First-principles data

Q: What does r²SCAN give for Li2Ba2BiAs in P-6m2?
A: The ρ_calc is 5.218 g/cm³, the avg. NN distance rNN is 3.026 Å, the a-axis length is 4.814 Å, the cell length c is 9.077 Å and the mean distance d_avg of the 3 nearest atoms from the Bi site is 2.779 Å.

Task: estimate the r²SCAN result for Cs2HgSe2 in I4/mmm (remark: without LO-TO splitting).
Answer: highest optical phonon frequency at Γ 259 cm⁻¹

Task: estimate the r²SCAN result for monoclinic ZnWO4.
Answer: calculated minimum direct band gap 3.341 eV

Task: estimate the PET-OMat-S (machine-learned potential) result for arsenopyrite-type FeAsTe (ε_[010] = -3%, uniaxial).
Answer: lowest zone-center optical phonon frequency (negative if imaginary) 99.61 cm⁻¹

Task: estimate the GGA-PBEsol result for PtSO4 in I-4.
Answer: calculated energy band gap 1.73 eV

Q: What does BEEF-vdW give for Cu5Ge in C2/m?
A: The DOS within ~0.2 eV of EF is 0.318 states/eV per atom.

Q: What does HISS+SOC give for ordered Hf0.5Ti0.5Mo in P4/mmm (remark: doubtful: it relaxed to a cell whose proportions differ from the given one's by over 8%)?
A: The DOS within ~0.2 eV of EF is 0.669 states/eV per atom and the mean magnitude of the group velocity on the Fermi surface is 3.892 10⁵ m/s.

Q: What does rVV10 give for BN in Fmm2 (remark: without LO-TO splitting)?
A: The highest optical phonon frequency at Γ is 1323 cm⁻¹.
In the lab, BN (hexagonal, AA' stacking, P63/mmc) shows a highest zone-centre phonon of 1366 cm⁻¹ (Raman spectroscopy).

Task: estimate the MS-B86bl result for Ag3AuSe2 in R-3c.
Answer: heat of formation 0.01 eV per atom
In the lab, Ag3AuSe2 (I4132) shows a formation enthalpy of -77 kJ/mol, or -0.133 eV per atom (at 298 K, by galvanic cell measurements).

Q: What does PET-OMAD-S (machine-learned potential) give for HgPb3S2Se2 in Pmm2?
A: The K0 is 55 GPa.

Task: estimate the r²SCAN result for Y2SiSe in P4/mmm (constrained to the Sc2SiSe lattice).
Answer: product of resistivity and electron mean free path in the ab plane 30.71 10⁻¹⁶ Ω m² and c-axis resistivity–mean free path product 27.55 10⁻¹⁶ Ω m²

Task: estimate the WC result for Zr2Sn in P63/mmc.
Answer: average volume per atom 21.6 Å³ per atom

Q: What does GGA-PBEsol give for Zr2AgGa in P4/mmm?
A: The heat of formation is -0.36 eV per atom.

Task: estimate the HSE06+D3 result for SnCl3Br in Pmn21.
Answer: average volume per atom 36.8 Å³ per atom

Q: What does r²SCAN+D3(BJ) give for ordered PtSe0.75S1.25 in Pm?
A: The K0 is 48 GPa.

Q: What does rVV10 give for Cd2ScGe in P4/mmm?
A: The heat of formation is -0.30 eV per atom.

Q: What does r²SCAN give for SrNiAgZn in R3m?
A: The heat of formation is -0.14 eV per atom.

Task: estimate the GGA-PBEsol result for ScAgF4 in P4/mmm.
Answer: electron band mass 0.60 m₀

Task: estimate the r²SCAN+rVV10 result for Pb3SnO6 in R-3 (ε_[11-20] = +1%, uniaxial).
Answer: energy relative to the unstrained structure 0.593 meV/atom and σ_uniaxial (tensile > 0) 1.378 GPa

Task: estimate the GGA-PBEsol result for LaZnAl in Imm2 (+1% (001) biaxial strain) (remark: without LO-TO splitting).
Answer: highest optical phonon frequency at Γ 266 cm⁻¹

Task: estimate the HSE result for ordered In1.5Al0.5Se3 in R3.
Answer: calculated minimum direct band gap 0.657 eV

Task: estimate the GGA-PBEsol result for Ta4ZnGeC2 in P-6m2 (constrained to the V4ZnGeC2 lattice).
Answer: DOS within ~0.2 eV of EF 0.420 states/eV per atom

Task: estimate the HSE result for TaNb2Ti2N5 in P3m1 (on the lattice of TaNb2V2N5).
Answer: calculated energy band gap 0.00 eV

Task: estimate the GGA-PBEsol result for Ba3CdO4 in Cmmm (remark: without LO-TO splitting).
Answer: highest optical phonon frequency at Γ 441 cm⁻¹